Calculated properties

Q: What does GW (G0W0 from r2SCAN) give for beta-tantalum oxide nitride (start: r²SCAN)?
A: The calculated E<sub>g</sub> is 3.1 eV.
When it is measured, the band gap is 2.4 eV.

Q: What does r2SCAN give for MgGa<sub>2</sub>GeN<sub>4</sub> [I-42m, no. 121]?
A: The r2SCAN high-frequency relative permittivity is 5.15.

Q: What does r2SCAN give for CeIrSi<sub>3</sub> [I4mm, no. 107]?
A: The volume is 18 Å³ per atom.

Q: What does Boltzmann equation in r2SCAN, with S's mass set to 96 give for Er<sub>2</sub>AlS [Cmcm, no. 63] (temperature: 300, mass of: S, mass: 96.0) (remark: without scattering by electrons; metallic, and in good metals electrons carry most of the heat; the lattice part leaves out scattering by electrons, so may be too high)?
A: The directionally averaged κ<sub>L</sub> at 300 K from the r2SCAN phonon BTE with one element's mass altered is 6.01 W/m·K, the lattice thermal conductivity along the most conductive direction at 300 K (BTE, r2SCAN, atomic mass of one element changed) is 7.35 W/m·K, the lowest directional κ<sub>L</sub> at 300 K (r2SCAN, phonon BTE, mass of one element altered) is 4.25 W/m·K, the κ<sub>L</sub>,max/κ<sub>L</sub>,min at 300 K (r²SCAN, BTE, mass of one element modified) is 1.73, the mean phonon thermal conductivity of the isotopically pure crystal at 300 K from the Boltzmann transport equation in r2SCAN, with the mass of one element altered is 6.05 W/m·K and the κ<sub>ph</sub>,a (300 K, r2SCAN BTE, modified mass for one atomic species) is 6.42 W/m·K.

Q: What does r2SCAN with independent particles and r2SCANh's gap, at long wavelengths give for perovskite bismuth indate [Pna2<sub>1</sub>, no. 33] (gap: own, wavelength: 589, thickness: 500)?
A: The long-wavelength refractive index (IPA) is 2.259 and the independent-particle birefringence Δn in the long-wavelength limit is 0.065.

Q: What does r2SCAN give for a (011)-oriented surface of GaAlO<sub>2</sub> [Ima2, no. 46]?
A: The surface energy is 0.7 J/m2.

Q: What does r2SCAN give for zircon-type lutetium vanadate?
A: The volume is 13 Å³ per atom.
Measurements on LuVO4 (I41/amd) find a volume of 12.80 Å³/atom (298 K, diffraction).

Q: What does r2SCAN give for Ir<sub>3</sub>Ge<sub>7</sub> [Im-3m, no. 229]?
A: The r2SCAN full-QHA average linear CTE at 300 K is 9.9 ppm/K and the degree of cancellation of the positive thermal expansivity contribution by negative-γ phonon modes at T = 300 K (r2SCAN meta-GGA) is 0.00 %.